lithium niobium telluride LiNbTe2 (P63/mmc) / PBEsol / electron band mass: 0.45 m_e
Zr4AgGa (I422) / MACE-MPA-0 (machine-learned potential) / formation energy per atom: -0.20 eV per atom
CoNiCu (P4mm) / AM05 (remark: doubtful: it includes the strain energy of another functional's geometry) / formation energy per atom: 0.10 eV per atom
ScNi2Si2 (I4/mmm) / HSE06 / wavenumber of the lowest-lying optical phonon at the Brillouin zone centre (negative if imaginary): 165.0 cm⁻¹
niobium monoarsenide (NbAs) (R3m) / PBEsol / resistivity–mean free path product in the basal plane: 12.57 10⁻¹⁶ Ω m² / ρλ figure of merit for c-axis transport: 40.16 10⁻¹⁶ Ω m²
B2 rubidium hydride / PBEsol / cell volume per atom: 21.8 Å^3/atom [measured: RbH (Fm-3m): volume = 27.35 Å³/atom (298 K, diffraction)]
magnesium orthogermanate (Mg2GeO4) (Imma), +2% uniaxial strain along [001], other dimensions held / HSE06 / theoretical energy gap: 4.88 eV [measured: Mg2GeO4 (spinel, Fd-3m): optical gap = 5.1 eV (film, spectroscopic ellipsometry)]
MnPt5 intermetallic (Cmmm), +1% biaxial strain in the (010) plane / SCAN+rVV10 / magnetization M: 0.86 μB/atom
tantalum aluminum germanide Ta4AlGe (I422) / r²SCAN-L / DOS within ~0.4 eV of E_F: 0.607 states/eV per atom
Rb2Ca2SbBi (P4mm) / PBEsol+D3(BJ) (remark: doubtful) / hole effective mass (harmonic mean over directions): 2.989 m_e
AuSbSe2 (R-3m) / PBEsol / formation energy per atom: -0.08 eV per atom
tungsten monohydride (WH) (P63/mmc), -1.5% biaxial strain in the (0001) plane / HSE06 (remark: without LO-TO splitting) / highest phonon wavenumber at q = 0 (without LO–TO splitting): 1090 cm⁻¹
wurtzite gallium mononitride (P63mc), +1% biaxial strain in the (10-10) plane / PET-MAD-S 1.6 (machine-learned potential) (remark: without LO-TO splitting) / highest phonon wavenumber at q = 0 (without LO–TO splitting): 664 cm⁻¹ [measured: unstrained GaN (P63mc): highest zone-centre phonon = 692 cm⁻¹ (300 K, inelastic x-ray scattering)]
AlB5N6 (P3m1), +0.75% biaxial strain in the (0001) plane / GFN1-xTB (tight binding) / strain energy: 1.786 meV per atom / direction-averaged in-plane stress σ_ip (positive for tension): 5.564 GPa
scheelite lanthanum orthoniobate, +1.6% biaxial strain in the (001) plane, other dimensions held / r²SCAN+SOC / strain energy: 6.789 meV per atom / direction-averaged in-plane stress σ_ip (positive for tension): 4.606 GPa
ordered Sn0.2Ge0.8 (Imma) / r²SCAN+rVV10 / DOS within ~0.2 eV of E_F: 0.027 states/eV per atom